Simulation summary

crystal, space group, system, functional, result, measured
Y2GeCl2, "P-3m1, trigonal", -, HSEsol, computed band-gap energy 0.42 eV, -
LaTa2O6, Fm-3m, -, r2SCAN, heat of formation -3.24 eV per atom, -
beta-strontium hafnium sulfide, -, -, HSE06, computed direct band gap 2.31 eV, -
CaNb2B6, P6/mmm, -, PBE, shear modulus G 187.3 GPa; E 433 GPa, -
C15b GdMgNi4, -, -, r2SCAN, magnetization M 1.06 μB per atom, -
Li3Cr2O5, "P-1, triclinic", -, r2SCAN+U, ρ_calc 3.99 g/cm3; energy above the lowest-energy combination of other phases 17 meV atom⁻¹, -
NbIBr3, "C2, monoclinic", -, r2SCAN+rVV10, computed direct band gap 0.80 eV, -
Eu2AlF7, "P-1, triclinic", -, PBE, magnetization M 1.40 μB per atom, -
LaAu2, P6/mmm, no spin, r2SCAN, ρ_calc 12.14 g/cm3; cohesion energy 4.48 eV per atom; density of states at the Fermi level 0.72 per eV per atom, -
MnMo2O4, "Fd-3m, cubic", -, r2SCAN+U+rVV10, magnetization M 0.00 μB per atom, -
orthorhombic NiGe, Pnma, -, r2SCAN+rVV10, volume 13.1 Å³ per atom, volume 13.40 Å³/atom (diffraction)
Fe2F5, "C2/c, monoclinic", -, r2SCAN+U, heat of formation -2.56 eV per atom, -
Ga2HfBr6, "P-31m, trigonal", -, r2SCAN+rVV10, volume 32.6 Å³ per atom, -
FrLiS, "P2_13, cubic", -, r2SCAN, volume 28.2 Å³ per atom, -
HfTiO2, P-6, -, r2SCAN, volume 11.5 Å³ per atom, -
Rb2PdI3Br, "Amm2, orthorhombic", -, HSE06, computed direct band gap 2.02 eV, -
TlCdO2Cl, "C2/m, monoclinic", -, HSE06, magnetization M 0.00 μB per atom, -
Ba7Ir6O19, "C2/m, monoclinic", -, r2SCAN, maximum local moment m_max 0.28 μB; saturation magnetisation μ_0M_s 0.00 T; energy gain of the FM state over the most stable alternative spin configuration -7 meV per magnetic atom, -
Li2CO3 (dilithium carbonate), "C222_1, orthorhombic", -, r2SCAN, volume 9.8 Å³ per atom, Li2CO3 (C2/c): volume 9.88 Å³/atom (diffraction)
CdI2-type vanadium(II) iodide, -, -, r2SCAN+U+rVV10, volume 32.6 Å³ per atom, -
Sc3SnB4, "P-6m2, hexagonal", -, PBE, magnetization M 0.00 μB per atom, -
Tl2HgO2, "C2/m, monoclinic", -, r2SCAN+rVV10, shear modulus G 10.3 GPa; E 26.9 GPa, -
Gd3NCl6, "C2/m, monoclinic", -, r2SCAN+rVV10, volume 23.8 Å³ per atom, -
NaLiBe2As2, "P-3m1, trigonal", -, r2SCAN+rVV10, magnetization M 0.00 μB per atom, -